Q: What does Boltzmann equation in r2SCAN, with Ca's mass set to 87.6 give for langasite-type Ca₃Al₃NbSi₂O₁₄ (temperature: 300, mass of: Ca, mass: 87.6)?
A: The mean lattice thermal conductivity at 300 K by the Boltzmann equation in r2SCAN, with one element's mass changed is 1.65 W/(m K), the lattice thermal conductivity in its best direction at 300 K by the Boltzmann equation in r2SCAN, with one element's mass changed is 1.86 W/(m K), the lattice thermal conductivity in its worst direction at 300 K by the Boltzmann equation in r2SCAN, with one element's mass changed is 1.54 W/(m K), the ratio of the best direction's lattice thermal conductivity to the worst's at 300 K by the Boltzmann equation in r2SCAN, with one element's mass changed is 1.21, the mean lattice thermal conductivity with one isotope of each element at 300 K by the Boltzmann equation in r2SCAN, with one element's mass changed is 1.66 W/(m K) and the mean width of the phonons, as a share of their frequency, at 300 K by the Boltzmann equation in r2SCAN, with one element's mass changed is 3.60 %.

Measurements on Zr3Ni3Sb4 (I-43d) find a volume of 18.60 Å³/atom (295 K, diffraction).
Q: What does r2SCAN meta-GGA give for Zr₃Ni₃Sb₄ in I4̄3d?
A: The volume is 18.8 Å³ per atom.

Task: estimate the r2SCAN+DMFT at 600 K with no U on the anions, paramagnetic, at long wavelengths result for CrSnAsO₆ in P4₂nm.
Answer: long-wave refractive index by DMFT 2.232

Q: What does r2SCAN meta-GGA give for Hf₄TaN₄ in I4/m?
A: The spin polarisation of the current, negative for the minority spin is 0.00 %, the lowest plasma frequency of any direction is 2.90 eV, the highest plasma frequency of any direction is 4.05 eV, the resistivity times mean free path is 19.9 10⁻¹⁶ Ω m², the resistivity times mean free path, along the best axis is 16.6 10⁻¹⁶ Ω m² and the resistivity times mean free path, along the worst axis is 33.1 10⁻¹⁶ Ω m².

Q: What does G₀W₀@r2SCAN, with spin-orbit coupling where it matters, averaged at 300 K, over all directions give for Ag₂HgGeSeS₃ in Pmn2₁ (start: r²SCAN, carriers: holes)?
A: The mean hole mass by G0W0 is 0.785 mₑ.

Task: estimate the r2SCAN meta-GGA result for the (212) surface of LaHgSn2 in P4/mmm.
Answer: work function 3.71 eV

Task: estimate the r2SCAN meta-GGA result for Ti₄WC₅ in I4/m.
Answer: logarithmic mean energy of the phonons that couple 31.4 meV, London penetration depth without defects in r2SCAN 51 nm, coherence length without defects in r2SCAN 180 nm, spread of the superconducting gap over the Fermi surface in r2SCAN 45 % and product of λ and the phonons' mean square energy in r2SCAN 1216 meV²

Q: What does r2SCAN meta-GGA give for the (010) surface of Y2W2O9 in P21/c?
A: The surface energy is 0.92 J/m².

Task: estimate the DFT (PBEsol) result for Ta2Ni3Si in P63/mmc.
Answer: magnetic moment 0.00 μB per atom

Q: What does G₀W₀@r2SCAN give for Hf₂NiN in Cmcm?
A: The lifetime of electrons at 2 eV by G0W0 is 6.4 fs, the inelastic mean free path of electrons at 2 eV by G0W0 is 1.9 nm, the inelastic mean free path of electrons at 5 eV by G0W0 is 0.7 nm, the lifetime of holes at 2 eV by G0W0 is 4.3 fs and the inelastic mean free path of holes at 2 eV by G0W0 is 0.56 nm.

In the lab, ZnV2O6 (C2/m) shows a static permittivity of 14.6 (polycrystal, microwave dielectric measurement).
Task: estimate the r2SCAN meta-GGA result for brannerite-type zinc metavanadate.
Answer: static dielectric constant 19.0

Q: What does r2SCAN meta-GGA give for Ca₂Rh₃Ge in R3̄m?
A: The volume is 17.6 Å³ per atom.